DFT results

BLYP run on orthorhombic Ni₃CuAl₄ in Pmmm, Co-on-Cu substitution, substituted fraction x = 1/4 finished: density of states within about 0.4 eV of the Fermi level = 0.377 states/eV per atom
r²SCAN run on Co2Te2ClBr in Pmm2, sheet, 1 layer (remark: doubtful) finished: work function = 6.4 eV
r2SCAN+rVV10 run on orthorhombic ordered InSe₀.₇₅S₀.₂₅ in Imm2, neutral In-on-Se antisite defect (site 1 of 3), 32-atom supercell, referenced to the pure elements finished: formation energy = 2.9 eV
PBEsol run on monoclinic La₆PS₅(0 1 0) surface in C2/m, film thickness 12.4 Å finished: work function = 2.3 eV
PBEsol run on Pb4SSe2Te in P2/m, neutral Pb-on-Te antisite, 32-atom cell (remark: doubtful: the moment doesn't fit the electron count, so bands are partly filled on this k-mesh) finished: net spin moment of the cell = 1.112 μB, largest spin moment on one atom = 0.235 μB
LDA run on trigonal InGa₂N₂As in P3m1, neutral N-on-As antisite defect (site 1 of 2), 48-atom supercell, referenced to the pure elements (remark: doubtful: it includes the strain energy of another functional's geometry) finished: formation energy = -0.8 eV
HSE06 run on orthorhombic BaMo₂F₈ in Immm, neutral F vacancy (site 1 of 3), 33-atom supercell (remark: not the ground state) finished: computed widest gap near the Fermi level = 2.462 eV, computed gap between filled and empty levels = 2.462 eV, net spin moment of the cell = 19 μB, largest spin moment on one atom = 2.058 μB
LAK run on post-perovskite MgGeO₃ in Cmcm, Ir-on-Mg substitution, substituted fraction x = 1/6 finished: net spin moment of the cell = 1 μB, largest spin moment on one atom = 0.763 μB
HSE06 run on MnP-type WP in Pnma, In substituting for W, 1 in 16 finished: density of states within about 0.4 eV of the Fermi level = 0.332 states/eV per atom
r2SCAN+rVV10 run on layered perovskite Sr2RuO4 in I4/mmm, Sc substituting for Sr, 1 in 10 finished: density of states within about 0.4 eV of the Fermi level = 0.470 states/eV per atom
r²SCAN run on rhombohedral Ca₂Mg₂Cu in R3̄m finished: lattice constant a = 5.262 Å, lattice constant c = 16.13 Å, density = 2.476 g/cm³, mean distance to the nearest neighbour = 2.840 Å, shortest distance between two atoms = 2.629 Å
r2SCAN+SOC run on monoclinic Pd₂AuAgSn₄ in P2/m, neutral Au-on-Pd antisite defect (next to 2 Au and 6 Sn), 32-atom supercell, referenced to the pure elements (remark: doubtful: it includes the strain energy of another functional's geometry) finished: formation energy = 0.8 eV
PET-MAD-S 1.6 (machine-learned potential) run on monoclinic LaY₅P₆ in C2/m finished: formation energy = -1.9 eV/atom
r²SCAN run on orthorhombic Al₃Ga₂NP₄ in Imm2 finished: computed band gap = 1.1 eV
r2SCAN+rVV10 run on PdNiF6 in R-3, (11-20) surface, 12.3 Å film finished: surface energy = 1.0 J/m2
PBEsol run on monoclinic BaSF in C2/m finished: volume = 22 Å³/atom; vs measured: volume = 22.68 Å³/atom (293 K, diffraction)
r²SCAN run on Zr2AlN in R-3m, (11-20) surface, 8.0 Å film finished: mean distance to the nearest neighbour = 2.361 Å, distance between the film's outermost nuclei = 6.405 Å, shortest distance between two atoms = 2.118 Å
HSE06 run on RbNaS in P4/nmm, K substituting for Na, 1 in 8 finished: computed widest gap near the Fermi level = 3.357 eV, computed gap between filled and empty levels = 3.357 eV
vdW-DF-cx run on rhombohedral LuBiO₂(112̄0) surface in R3̄m, film thickness 3.4 Å finished: work function = 3.8 eV
vdW-DF2 run on Sr2Mg6Sn3 in P-62m, (10-10) surface, 22.4 Å film finished: density of states within about 0.2 eV of the Fermi level = 0.311 states/eV per atom
r²SCAN run on tetragonal AgNi₂VS₄ in P4̄2m, Sn-on-vanadium substitution, substituted fraction x = 1/4 finished: substitution energy = 4.4 eV
PBEsol run on monoclinic TiMoTaC₃(0 1 0) surface in C2/m, film thickness 9.3 Å finished: computed band gap = 0.0 eV
rMS-RPBEl run on tetragonal FeNiCu₂(1 1 0) surface in P4mm, film thickness 7.1 Å finished: net magnetic moment = 0.9 μB/atom
HSE06 run on tetragonal Cs₂PdCl₄ in P4/mmm finished: computed widest gap near the Fermi level = 3.431 eV, computed gap between filled and empty levels = 3.431 eV
r²SCAN run on HfTi2C2N in P3m1, neutral C vacancy (next to 6 Ti), 54-atom cell finished: density of states within about 0.4 eV of the Fermi level = 0.235 states/eV per atom
PBEsol run on monoclinic Ba₃Hf₂ZrP₆ in C2/m finished: bulk modulus = 77 GPa
GAM run on tetragonal Ba₂ZrFeO₆ in I4/mmm finished: density of states within about 0.4 eV of the Fermi level = 0.194 states/eV per atom, spin polarisation near the Fermi level = 75.95 %, largest spin moment on one atom = 3.471 μB
HSE06 run on chalcopyrite ZnSiAs₂, Au-on-Si substitution, substituted fraction x = 1/10 finished: computed widest gap near the Fermi level = 1.307 eV, computed gap between filled and empty levels = 0.000 eV; vs measured: undoped ZnSiAs2 (chalcopyrite, I-42d): band gap = 1.7 eV (300 K, direct)
AM05 run on Ca₂Cu₂Ga, (100) surface slab, approximately 8 Å thick finished: density of states within about 0.2 eV of the Fermi level = 0.463 states/eV per atom
PBEsol run on BaPd6Si4 in P-6m2, As substituting for Si (8-fold site), 1 in 12 finished: substitution energy = 0.4 eV
HSEsol run on Sr2PtNiO6 in R-3, (11-20) surface, 8.3 Å film finished: ionization energy = 6.5 eV
HSE06 run on L12 TiIr₃ in Pm3̄m, Zr-on-Ti substitution, substituted fraction x = 1/8 (remark: doubtful: it includes the strain energy of another functional's geometry) finished: substitution energy = 0.0 eV